DFT results

r2SCAN+rVV10 predicts that MgHg₂Te₃ (P3m1, no. 156) has a density of 6.53 g/cm^3, an energy relative to the most stable decomposition products of 8 meV per atom and an E_coh of 2.24 eV atom⁻¹.
HSEsol predicts that Bi2Mg16Cd7Te23 (P1) has a computed band gap in the presence of spin-orbit coupling of 0.94 eV and an energy relative to the most stable decomposition products of 55 meV per atom.
r2SCAN gives Mg3Cd5O8 (R-3m) a shear modulus μ of 68 GPa and an E of 178 GPa.
r2SCAN gives NaLi₃O₂ (Ia3̄, no. 206) a density of 2.15 g/cm^3, an energy relative to the most stable decomposition products of 74 meV per atom and an E_coh of 3.67 eV atom⁻¹.
r2SCAN gives Y₂Ge₅ (Pmmn, no. 59) a shear modulus μ of 54 GPa and an E of 133 GPa.
r2SCAN gives the (310) surface of Mo3Zn (Pm-3n) a work function Φ of 4.38 eV.
HSE06 gives Cu4Mg4NiO9 (C2/m) a ΔHf of -1.70 eV atom⁻¹.
HSE06 predicts that BaAl₂O(BO₃)₂ (P2₁/m, no. 11) has a computed direct gap Eg^dir of 6.23 eV. In experiments on BaAl2O(BO3)2 (R32), the optical gap is 6.19 eV.
r2SCAN+rVV10 predicts that the v_{Te}× defect in Ba₅Bi₂Te₂ (R3, no. 146) (at the Te-rich extreme) has a formation energy E_f of 4.59 eV.
r2SCAN gives MgAl2Si10O24 (P1) a net magnetization of 0.00 μ_B/atom.
r2SCAN predicts that Ti₂Ga₅Ge (P4̄m2, no. 115) has a shear modulus μ of 85 GPa and an E of 203 GPa.
a Pourbaix diagram (r2SCAN, with tabulated energies of ions and oxides) predicts that Hf₂Sb (I4/mmm, no. 139) (pH: 7) has a Pourbaix decomposition energy at pH 7 and 1.23 V of 8.60 eV atom⁻¹, a fraction of non-O, non-H atoms dissolved or released as gas at pH 7 and 1.23 V of 33 % and a Pilling–Bedworth ratio for the O-containing solids formed at pH 7 and 1.23 V of 1.1.
PBEsol gives Ti13C12Bi (P3m1) a net magnetization of 0.00 μ_B/atom.
HSE06 predicts that CrRhO₃ (R3c, no. 161) has a ΔHf of -1.62 eV atom⁻¹.
r2SCAN predicts that Ba3Pb2TiO9 (P-3m1) (remark: no self-trapped carrier was found) has an energy gain on self-trapping of an excess electron of 0.00 eV.
r2SCAN predicts that SrCaS₂ (R3̄m, no. 166) has a volume of 25.3 A^3/atom.
r2SCAN+rVV10 gives Hg₁₇Te₂ (Pm, no. 6) a density of 12.02 g/cm^3, an E_coh of 0.93 eV atom⁻¹ and a total DOS at the Fermi energy of 0.26 per eV per atom.
r2SCAN predicts that the (230) surface of wurtz-stannite Li₂CdSiS₄ has a surface energy of 0.36 J m⁻².
r2SCAN predicts that AgSbSiO5 (C2/c) has a ΔHf of -1.82 eV atom⁻¹.
r2SCAN predicts that the (310) surface of Mg4In34CrSnN40 (Pm) (no spin) has a surface energy of 1.45 J m⁻².
r2SCAN gives Li₂ZnF₄ (Fd3̄m, no. 227) a net magnetization of 0.00 μ_B/atom.
r2SCAN+rVV10 gives Ge₃MoTe₃O₂F₁₆ (C2, no. 5) a volume of 14.9 A^3/atom.
r2SCAN+U predicts that the (111̄) surface of pyroxene CaNiGe₂O₆ has a surface energy of 1.13 J m⁻².
r2SCAN gives LiIn₂N₂ (P6₃/mmc, no. 194) a volume of 14.3 A^3/atom.